Computed values

AuLaO2 (R-3m), at p = 12 GPa by r2SCAN meta-GGA -> theoretical minimum direct band gap 2.789 eV
antiferroelectric CKN, [001], [100] shear strain component = +4.5% by DFT (PBEsol) -> theoretical minimum direct band gap 5.295 eV
ordered LiMg0.5Hg0.5As (P-4m2) by HSE06 hybrid DFT -> theoretical minimum direct band gap 0.793 eV
tetragonal zircon BiVO4 (I41/amd) by HISS -> theoretical minimum direct band gap 4.373 eV
Be4Te3O (P-43m) by HSE06 hybrid DFT -> theoretical minimum direct band gap 0.557 eV
Sc2InAl2N5 (R-3m), -2.4% biaxial strain in the (0001) plane by HSE06 hybrid DFT -> theoretical minimum direct band gap 2.655 eV
HgLi2Se2SiTe2 (Fmm2), [010], [100] shear strain component = +3.6% by DSH+SOC -> theoretical minimum direct band gap 1.611 eV
AlNb4O16Sb3 (P1) by HSE06 hybrid DFT (remark: doubtful: the cell isn't fully relaxed) -> theoretical minimum direct band gap 3.401 eV, m_h* (harmonic average over directions) 3.419 m0
AgGa3As2Se2 (P-4m2) by MS2 -> theoretical minimum direct band gap 0.331 eV
AsILi6O5 (F-43m) by WC -> theoretical minimum direct band gap 3.240 eV
Ba4AsTe2I (I4/mmm), on the lattice of Ba4SbTe2I by PBE0+SOC -> theoretical minimum direct band gap 2.126 eV
AlBN2 (Cm), (100) biaxial strain, ε = -0.5% by MN15 -> theoretical minimum direct band gap 6.491 eV
ordered Sn0.5Ge0.5Se0.25Te0.75 (R3m) by TASK -> theoretical minimum direct band gap 0.842 eV
orthorhombic InS (Pnnm) by vdW-DF3-opt2 -> theoretical minimum direct band gap 1.419 eV [measured: smallest direct gap 2.58 eV (orthorhombic, single crystal, 10 K, optical absorption)]
ordered GeS0.5Te0.5 (Cm), (100) biaxial strain, ε = +1.5% by HSE06 hybrid DFT -> theoretical minimum direct band gap 1.069 eV, elastic strain energy 2.809 meV/atom, mean in-plane stress σ_∥ (positive = tensile) 1.240 GPa
AuBr3 (P-1), at p = 1.5 GPa by HSE06+D3 -> theoretical minimum direct band gap 1.771 eV